We ran DFT (PBEsol) on MoCo5Pt6 (space group Immm) (at 4 GPa) and found that its a-axis lattice constant is 3.748 Å, its unit-cell parameter b is 7.395 Å, its lattice parameter c is 11.27 Å, its density is 16.60 g/cm3, its mean nearest-neighbour distance is 2.614 Å and its shortest Mo–neighbor distance in the first coordination shell is 2.619 Å.

When UCd2O5 (space group C2/c) is calculated with r2SCAN meta-GGA, the a-axis lattice constant is 11.64 Å, the lattice parameter c is 8.044 Å, the density is 7.696 g/cm3, the mean nearest-neighbour distance is 2.079 Å, the β angle of the conventional unit cell is 111.3 deg and the shortest Cd–neighbor distance in the first coordination shell is 2.163 Å.

We ran rVV10 on C30H12O4 (space group P-1) and found that its a-axis lattice constant is 8.929 Å, its unit-cell parameter b is 9.379 Å, its lattice parameter c is 11.89 Å, its density is 1.658 g/cm3, its mean nearest-neighbour distance is 1.222 Å and its shortest C–neighbor distance in the first coordination shell is 1.083 Å. Experimentally, C30H12O4 (P-1) has a = 8.91, b = 9.404, c = 11.968 Å (single crystal, 100 K, synchrotron single-crystal X-ray diffraction, on the paper's own axes).

We ran DFT (PBEsol) on Pt5Ge (space group C2/m) and found that its a-axis lattice constant is 4.406 Å, its unit-cell parameter b is 9.546 Å, its lattice parameter c is 4.436 Å, its density is 19.19 g/cm3, its mean nearest-neighbour distance is 2.680 Å and its β angle of the conventional unit cell is 103.5 deg.

We ran HSE06+D3 on AuCl3 (space group P2_1/c) (-1% uniaxial strain along [100]) and found that its a-axis lattice constant is 6.644 Å, its unit-cell parameter b is 11.23 Å, its lattice parameter c is 6.671 Å, its density is 4.455 g/cm3, its mean nearest-neighbour distance is 2.267 Å and its shortest Cl–neighbor distance in the first coordination shell is 2.241 Å. Measurements on AuCl3 (P21/c) find a = 6.57, b = 11.04, c = 6.44 Å (X-ray cell quoted from Acta Cryst. 11, on the paper's own axes). Measurements on unstrained AuCl3 (P21/c) find a density of 4.67 g/cm³.

When TiPd3 (space group Pmmn) (+3% biaxial strain in the (001) plane) is calculated with r2SCAN meta-GGA, the a-axis lattice constant is 4.567 Å, the unit-cell parameter b is 5.700 Å, the lattice parameter c is 4.717 Å, the density is 9.931 g/cm3, the mean nearest-neighbour distance is 2.718 Å and the shortest Pd–neighbor distance in the first coordination shell is 2.707 Å.

When Pd2Al (space group Pnma) is calculated with r2SCAN meta-GGA, the a-axis lattice constant is 5.422 Å, the unit-cell parameter b is 4.073 Å, the lattice parameter c is 7.804 Å, the density is 9.242 g/cm3 and the mean nearest-neighbour distance is 2.550 Å. As measured, Pd2Al (Pnma) has a density of 9.339 g/cm³ (X-ray).

When C3H5N3O8 (space group Cmc2_1) (at 8 GPa) is calculated with r2SCAN+D3(BJ), the a-axis lattice constant is 13.33 Å, the unit-cell parameter b is 8.678 Å, the lattice parameter c is 5.221 Å, the density is 2.321 g/cm3, the mean nearest-neighbour distance is 1.170 Å and the shortest C–neighbor distance in the first coordination shell is 1.077 Å. Measurements on C3H5N3O8 (Cmc21) find a = 14.046, b = 9.607, c = 5.903 Å (293 K, diffraction, on the paper's own axes).